trigonal Ga3As2Sb (P3m1, trigonal) was studied in r2SCAN, where its bulk modulus equals 64 GPa.
monoclinic CdMg2CuO4 (Pm, monoclinic) was studied in PET-OMat-S (machine-learned potential), where its bulk modulus equals 104 GPa.
When unstrained InAs (zincblende, F-43m) is measured, the bulk modulus is 57.9 GPa. WZ InAs (on the lattice of InP) was studied in PET-MAD-S 1.6 (machine-learned potential), where its bulk modulus equals 87 GPa.
Within LDA, trigonal AsI3 (P-31m, trigonal) is found to have a bulk modulus of 14 GPa.
Within LDA, hexagonal BSb (P-6m2, hexagonal) is found to have a bulk modulus of 51 GPa.
SrCdF4 (P4/nmm) was studied in PET-MAD-S 1.6 (machine-learned potential), where its bulk modulus equals 90 GPa.
Within PET-OMAD-S (machine-learned potential), ZrNbB4 (P6/mmm) (on the lattice of TiNbB4) is found to have a bulk modulus of 336 GPa.
Within SevenNet-0 (machine-learned potential), rhombohedral NaAg4As2 (R-3m, rhombohedral) is found to have a bulk modulus of 38 GPa.
Within PBEsol, rhombohedral AuInTe2 (R-3m, rhombohedral) is found to have a bulk modulus of 68 GPa.
Measurements on HfGeO4 (I41/a) find a bulk modulus of 242 GPa (high-pressure angle-dispersive powder X-ray diffraction). orthorhombic HfGeO4 (Cmmm, orthorhombic) was studied in PBE, where its bulk modulus equals 207 GPa.
Within PBE+D3, Ag4In2SnSb (Pmm2) is found to have a bulk modulus of 65 GPa.
orthorhombic FePtPd (Imm2, orthorhombic) was studied in EAM (force field), where its bulk modulus equals 236 GPa.